{"compound": "ZnCs₂Ge₃Te₈", "space_group": "P2₁2₁2₁, no. 19", "method": "SCAN", "lattice constant a [Å]": 8.213, "unit-cell edge length b [Å]": 13.429, "lattice constant c [Å]": 18.928, "experimental value": "a = 8.134, b = 13.114, c = 18.826 Å (293 K, diffraction, on the paper's own axes)"}
{"compound": "β-manganese monosulfide", "space_group": "F-43m, no. 216", "method": "HSE", "computed direct band gap [eV]": 3.51}
{"compound": "Al₂Co₃Si₃O₁₂ garnet", "method": "HSEsol", "compression modulus [GPa]": 194}
{"compound": "β-pyrochlore Os₂KO₆", "method": "r2SCAN0", "computed band gap [eV]": 0.00, "experimental value": "band gap = 0 eV (β-pyrochlore, a metal, no gap)"}
{"compound": "disodium octaborate", "space_group": "P2₁/c, no. 14", "method": "HSEsol", "computed direct band gap [eV]": 7.22}
{"compound": "sodium telluride", "space_group": "Fm-3m, no. 225", "method": "GGA-PBEsol", "lattice constant a [Å]": 7.247, "experimental value": "a = 7.329 Å (antifluorite)"}
{"compound": "V₄KO₁₀", "space_group": "Cmcm, no. 63", "method": "LDA", "V spin moment [μ_B]": 0.00}
{"compound": "Sr2AlNbO6", "space_group": "Fm-3m", "method": "HSEsol", "lattice constant a [Å]": 7.714, "experimental value": "a = 7.786 Å (experimental cell edge)"}
{"compound": "wurtzite beryllia", "method": "AM05", "atomic volume [A^3/atom]": 6.9, "experimental value": "volume = 6.90 Å³/atom (diffraction)"}
{"compound": "Ag2PdO2", "space_group": "Immm", "system": "on the r2SCAN structure", "method": "HSE06 with spin-orbit coupling", "computed direct band gap [eV]": 2.25}
{"compound": "orthorhombic perovskite lanthanum gallate", "system": "on the r2SCAN structure", "method": "PBE0", "computed direct band gap [eV]": 6.24, "experimental value": "band gap = 4.4 eV (orthorhombic perovskite)"}
{"compound": "calcium zinc oxysulfide", "space_group": "P6₃mc, no. 186", "method": "HSEsol", "computed band gap [eV]": 3.99, "experimental value": "band gap = 4.27 eV (powder, diffuse reflectance)"}
{"compound": "AgAsSe₂", "space_group": "R-3m, no. 166", "method": "HSE", "lattice constant a [Å]": 3.882, "lattice constant c [Å]": 19.743, "experimental value": "a = 3.915, c = 20.376 Å (diffraction)"}
{"compound": "MoF5", "space_group": "C2/m", "method": "GGA-PBE", "remark": "it relaxed far from the starting structure", "atomic volume [A^3/atom]": 19.9, "experimental value": "volume = 14.65 Å³/atom (diffraction)"}
{"compound": "CePO4", "space_group": "P21/c", "method": "r2SCAN+D4", "lattice constant a [Å]": 6.460, "unit-cell edge length b [Å]": 7.022, "lattice constant c [Å]": 8.198, "β angle [°]": 126.37, "experimental value": "b = 7.025 Å (powder X-ray diffraction, on the paper's own axes)"}
{"compound": "θ-Fe4Al13", "space_group": "C2/m", "method": "GGA-PBE", "longitudinal sound speed [km/s]": 7.58, "transverse speed of sound [km/s]": 4.42, "Debye temperature T_D [K]": 598}
{"compound": "bismuth orthosilicate", "space_group": "I-43d, no. 220", "method": "revPBE+D3", "isotropic shear modulus [GPa]": 53.4, "aggregate Young's modulus [GPa]": 127, "Poisson's ratio of a randomly oriented polycrystal": 0.186, "C11 [GPa]": 146, "C12 [GPa]": 27.8, "C13 [GPa]": 27.8}
{"compound": "Cs2NaBiCl6", "space_group": "Fm-3m", "system": "on the r2SCAN+rVV10 structure", "method": "CAM-B3LYP", "computed direct band gap [eV]": 7.65}
{"compound": "orthorhombic barium bromide", "space_group": "Pnma, no. 62", "method": "r2SCAN+D3", "E_f [eV/atom]": -2.57, "experimental value": "formation enthalpy = -757.3 kJ/mol (298 K)"}
{"compound": "ThMn12-type titanium beryllide", "method": "optB86b-vdW", "net spin moment [μB per atom]": 0.00}
{"compound": "In₅RhCe", "space_group": "P4/mmm, no. 123", "method": "revPBE+D3", "C33 [GPa]": 137, "C44 [GPa]": 50.0, "C66 [GPa]": 43.2, "experimental value": "C33 = 141.4 GPa (tetragonal HoCoGa5 type, single crystal, 300 K, resonant ultrasound spectroscopy), C44 = 43.4 GPa (tetragonal HoCoGa5 type, single crystal, 300 K, resonant ultrasound spectroscopy), C66 = 41.8 GPa (tetragonal HoCoGa5 type, single crystal, 300 K, resonant ultrasound spectroscopy)"}
{"compound": "Be4Si2O7(OH)2", "space_group": "Cmc21", "method": "revPBE+D3", "isotropic shear modulus [GPa]": 76.7, "aggregate Young's modulus [GPa]": 169, "Poisson's ratio of a randomly oriented polycrystal": 0.101, "C11 [GPa]": 201, "C12 [GPa]": 5.4, "C13 [GPa]": 19.6}
{"compound": "aluminum antimonide", "method": "r2SCAN0", "compression modulus [GPa]": 60, "experimental value": "bulk modulus = 58.2 GPa"}
{"compound": "rock-salt cesium fluoride", "method": "HSEsol", "remark": "of the electrons alone, at long wavelengths", "optical index n": 1.51, "refractive index anisotropy (Δn)": 0.000, "experimental value": "refractive index = 1.48 (emission peak 390 nm)"}